| Compound | Symmetry | Case | Method | Remark | Result | experiment |
|---|---|---|---|---|---|---|
| Y2ScInN4 | C2/m | neutral Cu interstitial, 32-atom cell, from the pure elements | GGA-PBE | doubtful: it includes the strain energy of another functional's geometry | formation energy E_f 4.60 eV | - |
| Al2PAs(11-20) surface | R3m, #160 | 5.9 Å film | HSE | - | theoretical minimum direct band gap 0.939 eV | - |
| Cd3S2Se(11-20) surface | P3m1, #156 | 6.4 Å film | GGA-PBE | - | mean NN distance 2.526 Å; extent of the slab's atomic coordinates along the surface normal 4.757 Å; shortest interatomic distance 2.479 Å | - |
| In2CTe | R3m, #160 | - | PET-OMat-S (machine-learned potential) | - | lowest Γ-point phonon frequency excluding acoustic modes (imaginary reported as negative) 54.50 cm⁻¹ | - |
| In4AlGa3S3Se5 | Pm | - | LDA | - | directional harmonic mean hole mass ⟨1/mh*⟩⁻¹ 0.191 mₑ; energy relative to the composition-weighted average of In4Ga4S3Se5 and In4Al4S3Se5 in their Pm forms -0.716 meV per atom | - |
| Ni2AuSn | - | (110) film, about 9 Å thick | LDA (VWN) | - | mean density of states in a window of roughly ±0.2 eV centred on EF 0.633 states/eV per atom | - |
| MoS2 | - | freestanding sheet | LDA | - | theoretical max. energy gap near EF 1.679 eV; theoretical HOMO-LUMO energy gap ΔEHL 1.679 eV | - |
| Y2Ge2O7 | C2/m, #12 | - | GGA-PBEsol | - | a-axis length 6.963 Å; length of lattice vector b 9.117 Å; c 4.958 Å | - |
| bromellite (BeO) | - | - | GGA-PBE | - | theoretical E_gap 7.57 eV | band gap = 10.6 eV (wurtzite) |
| K4NaCl5(100) surface | C2/m, #12 | 6.4 Å film | GGA-PBE | - | ionization potential (IP) 4.97 eV | - |
| CaCdC2O6 | P21/c | - | MACE-MPA-0 (machine-learned potential) | - | GH 27.62 GPa; isotropic Young's modulus in the Voigt–Reuss–Hill (VRH) scheme 73.86 GPa; largest normal-mode wavenumber at the simulation cell's Brillouin-zone center 1492 cm⁻¹; isotropic Poisson ratio (VRH) 0.337; aggregate compressional wave velocity VP 5.608 km s⁻¹; vt (polycrystal) 2.781 km s⁻¹ | - |
| Nb2CN | P4/mmm | - | rVV10 | - | atomic volume 11.5 Å3/atom | - |